Computed values

DFT-HSE06 run on (11-20)-oriented hexagonal Y2CuAs2 surface [#194], slab thickness = 4.1 Å (remark: doubtful: it includes the strain energy of another functional's geometry) finished: γ_surf = 1.20 J/m²
r²SCAN+rVV10 run on orthorhombic copper germanate [#51], Ni atom occupying a Ge lattice site, substitution level 1/6 (remark: not the ground state; doubtful) finished: total magnetization of the cell = 2 Bohr magnetons, maximum local spin moment = 1.834 Bohr magnetons
DFT-HSE06 run on NiAu2Zn3, film, in (101) orientation,, thickness ≈ 9 Å, indices referred to the ordered cell, Pt substituted for the outermost Au finished: computed band gap Eg = 0.00 eV
BEEF-vdW run on Ti3C2Si MAX phase, Pb atom occupying a Si lattice site, substitution level 1/8 finished: density of states within about 0.4 eV of the Fermi energy = 0.323 states/eV per atom
DFT-PBEsol run on BaRu2Ge2 [Fddd], (100) surface, 7.9 Å film finished: workfunction = 3.78 eV
DFT-r2SCAN run on monoclinic Pb8Se3Te4S [#6] finished: mean interatomic distance between tellurium and its 6 nearest neighbouring atoms = 3.223 Å, mean interatomic distance between sulfur and its 6 nearest neighbouring atoms = 3.101 Å
DFT-r2SCAN run on trigonal HfB2 (hafnium diboride) [#164], S atom occupying a B lattice site, substitution level 1/36 finished: energy of substitution = 5.25 eV
DFT-r2SCAN run on orthorhombic AlNbO4 (aluminum niobate) [#18], (010)-oriented surface, slab thickness = 7.4 Å finished: valence band maximum below the vacuum level = 6.68 eV
DFT-HSE06 run on (100)-oriented tetragonal SrRhGa surface [#129], slab thickness = 13.1 Å finished: workfunction = 2.81 eV
GW (G₀W₀@r²SCAN) run on orthorhombic AsOF [#33] finished: computed largest Eg near the Fermi energy = 6.627 eV, computed energy separation between the highest filled and lowest empty states = 6.627 eV
r²SCAN+D3(BJ)-ATM run on orthorhombic Ga4AlN5 [#44], As atom occupying a N lattice site (next to 4 Ga), substitution level 1/25 (remark: doubtful: it includes the strain energy of another functional's geometry) finished: energy of substitution = 3.26 eV
DFT-r2SCAN run on tetragonal Zr2InGa2 [#127], Al atom occupying a Ga lattice site, substitution level 1/12 finished: lattice parameter a = 6.965 Å, c-axis length = 3.999 Å, mean dopant–nearest-neighbour distance = 2.435 Å, relative variation of the volume per atom = 0.258 %
DFT-HSE06 run on tetragonal Zr4CuP [#124], S atom occupying a P lattice site, substitution level 1/4 finished: energy of substitution = 0.07 eV
DFT-PBEsol run on PbHfO3 [Ima2], neutral O vacancy (2-fold site), 30-atom cell finished: computed largest Eg near the Fermi energy = 1.795 eV, computed energy separation between the highest filled and lowest empty states = 0.000 eV; vs measured: undoped PbHfO3 (perovskite, Pbam): band gap = 3.4 eV (optical measurement)
DFT-r2SCAN run on Ca2Ni4InSb3 [C222] finished: density of states within about 0.4 eV of the Fermi energy = 0.527 states/eV per atom
optB86b-vdW run on tetragonal SnS (tin monosulfide) [#129], (001)-oriented surface, slab thickness = 11.5 Å finished: valence band maximum below the vacuum level = 4.48 eV; vs measured: SnS (Pnma): ionisation energy = 4.71 eV (single crystal, 300 K, XPS)
DFT-r2SCAN run on (110)-oriented tetragonal CaZrIr2 surface [#123], slab thickness = 9.1 Å (remark: doubtful) finished: density of states within about 0.2 eV of the Fermi energy = 0.773 states/eV per atom
PBEsol+DMFT run on (010)-oriented orthorhombic MnFe2Co3 surface [#65], slab thickness = 6.0 Å finished: max. long-lived d moment (PM state) = 3.406 Bohr magnetons, max. instantaneous d moment = 3.599 Bohr magnetons
DFT-PBEsol run on ScZrZn2 [P4/mmm], (110) surface, 9.2 Å film finished: workfunction = 3.89 eV
DFT-HSE06 run on (001)-oriented orthorhombic Ca2ScO3 surface [#71], slab thickness = 14.8 Å (remark: doubtful: it includes the strain energy of another functional's geometry) finished: γ_surf = 0.50 J/m²
DFT-PBEsol run on tetragonal Li2RaGeSe4 [#121] finished: bulk elastic modulus = 36 GPa
DFT-r2SCAN run on stannite-type Cu2HgSiTe4, Pd atom occupying a Hg lattice site, substitution level 1/4 finished: lattice parameter a = 6.131 Å, c-axis length = 11.72 Å, average nearest-neighbor distance at the 4-coordinate dopant site = 2.656 Å, relative variation of the volume per atom = -1.735 %
rVV10 run on trigonal InSnSe3 [#162] finished: bulk elastic modulus = 30 GPa
DFT-r2SCAN run on tetragonal Al5AsSb4 [#82] finished: computed largest Eg near the Fermi energy = 1.538 eV, computed energy separation between the highest filled and lowest empty states = 1.538 eV